DFT results

Ag2CdSiTe4 (#121)
functional: HSE06 hybrid DFT
atomic volume: 31.7 Å^3/atom

Cu2SiS3 (#44), -1.5% biaxial strain in the (010) plane
functional: GGA-PBEsol
atomic volume: 16.8 Å^3/atom

delafossite InCuO2 (#166)
functional: GGA-PBEsol
atomic volume: 13.7 Å^3/atom
experimental value: volume 13.60 Å³/atom (diffraction)

MgNi2Sb (#225)
functional: TM
atomic volume: 14.0 Å^3/atom
experimental value: volume 13.84 Å³/atom (diffraction)

HfTiOS (P-3m1)
functional: GGA-PBEsol
atomic volume: 12.9 Å^3/atom

TaRhRuCu (F-43m)
functional: OFR2
atomic volume: 14.1 Å^3/atom

B2NP (Pmn21)
functional: PET-OMAD-S (machine-learned potential)
atomic volume: 8.5 Å^3/atom

BiSbS2Te (#8)
functional: PET-OMAD-S+D3(BJ) (machine-learned potential)
atomic volume: 25.4 Å^3/atom